DFT results

Within HSE06 hybrid DFT, LaYAgCu (P4mm) is found to have a calculated Eg of 0.00 eV.

Mg3ZnSe4 (R-3m, no. 166) (at 10 GPa) was studied in mBEEF, where its calculated Eg equals 1.58 eV.

Within HSE06+D3(BJ), NbS2 (niobium disulfide) (R-3m, no. 166) (at 1 GPa) is found to have a calculated Eg of 0.00 eV. As measured, NbS2 (phase not stated) at ambient pressure has a band gap of 0 eV (a metal, no gap).

Within WC, AuCrS2 (R-3m) (-2% biaxial strain in the (10-10) plane) is found to have a calculated Eg of 0.58 eV.

Sn4HfS4Se6 (P3m1) was studied in r²SCAN0, where its calculated Eg equals 2.31 eV.

Within N12-SX, MgZn3S4 (P-4m2, no. 115) is found to have a calculated Eg of 3.78 eV. Experiment gives Zn0.75Mg0.25S (alloy, P63mc) a band gap of 3.95 eV (film, 300 K, optical transmission).

Within HSE06 hybrid DFT, Ta2CO (P4/mmm) is found to have a calculated Eg of 0.00 eV.

Within HSE06 hybrid DFT, VMo (Fd-3m, no. 227) is found to have a calculated Eg of 0.00 eV.